{"formula": "Au2AgIn2Sn", "sg": "P-4m2", "xc": "DFT (PBEsol)", "single-crystal elastic constant C33 [GPa]": 97.57, "single-crystal elastic constant C44 [GPa]": 12.31, "Poisson's ratio (Hill)": 0.416, "longitudinal acoustic velocity (polycrystalline average) [km s⁻¹]": 3.113, "transverse elastic wave velocity in the polycrystal [km s⁻¹]": 1.179, "Debye characteristic temperature from elastic data [K]": 140.7}
{"formula": "BaSrLaNbO6", "sg": "Cm", "xc": "DFT (PBEsol)", "remark": "doubtful", "hole effective mass m_h* harmonically averaged over directions [m0]": 3.143}
{"formula": "CaCo2O6", "sg": "P-31m", "xc": "hybrid DFT (HSE06)", "remark": "doubtful: the cells may be in different spin or electronic states, so their differences needn't come from the stated change", "density of states N(E) averaged over approximately E_F ± 0.2 eV [states/eV per atom]": 0.136, "highest spin moment of any atom [μ_B]": 1.056}
{"formula": "BeGaAlTe4", "sg": "I-4", "case": "+1.6% biaxial strain in the (001) plane, other dimensions held", "xc": "GW (G0W0@PBEsol)", "calculated direct band gap [eV]": 2.510}
{"formula": "FeB", "sg": "Cmcm", "case": "+2.4% biaxial strain in the (001) plane", "xc": "WC", "net magnetic moment μ [Bohr magnetons per atom]": 0.8, "experiment": "unstrained FeB (FeB type, Pnma): saturation moment per atom = 0.56 μB (bulk magnetic measurements)"}
{"formula": "KBaBiI6", "sg": "P312", "xc": "MACE-MPA-0 (machine-learned potential)", "remark": "without LO-TO splitting", "highest Γ-point phonon frequency [cm⁻¹]": 119}
{"formula": "La2CuO2", "sg": "I4/mmm", "xc": "DFT (PBEsol)", "K_0 [GPa]": 59}
{"formula": "TaRuN", "sg": "P4/nmm", "xc": "PET-OMAD-S (machine-learned potential)", "K_0 [GPa]": 302}
{"formula": "Mg3Ca", "sg": "Pm-3m", "case": "on the lattice of Mg3Y", "xc": "PET-OMat-S (machine-learned potential)", "lowest Γ-point phonon frequency excluding acoustic modes (imaginary reported as negative) [cm⁻¹]": 156.9}
{"formula": "Hf2ZnN", "sg": "R-3m", "xc": "DFT (r2SCAN)", "formation energy [eV/atom]": -1.0}
{"formula": "TiZrMoSi6", "sg": "P2", "xc": "r2SCAN+SOC", "density of states N(E) averaged over approximately E_F ± 0.2 eV [states/eV per atom]": 0.251}
{"formula": "SbBiTeSe2", "sg": "Cm", "xc": "GW (G0W0@r2SCAN)", "calculated E_g [eV]": 0.9, "experiment": "SbBiTeSe2 (tetradymite solid solution, R-3m): band gap = 0.3 eV (77 K, scanning tunneling spectroscopy)"}
{"formula": "α-NaFeO2-type SrHfN2", "xc": "DFT (r2SCAN)", "volume per atom [Å^3/atom]": 14}
{"formula": "Mg5SSe4", "sg": "I4/mmm", "case": "-0.75% biaxial strain in the (001) plane", "xc": "hybrid DFT (HSE06)", "calculated E_g [eV]": 2.8}
{"formula": "Ra3BaO4", "sg": "Cmmm", "case": "on the lattice of Ra3SrO4", "xc": "DFT (PBEsol)", "calculated direct band gap [eV]": 1.485}
{"formula": "W2IrRu", "sg": "P4/mmm", "xc": "PET-OMat-S (machine-learned potential)", "single-crystal elastic constant C44 [GPa]": 187.5, "Poisson's ratio (Hill)": 0.291, "longitudinal acoustic velocity (polycrystalline average) [km s⁻¹]": 5.356, "transverse elastic wave velocity in the polycrystal [km s⁻¹]": 2.906, "Debye characteristic temperature from elastic data [K]": 390.6}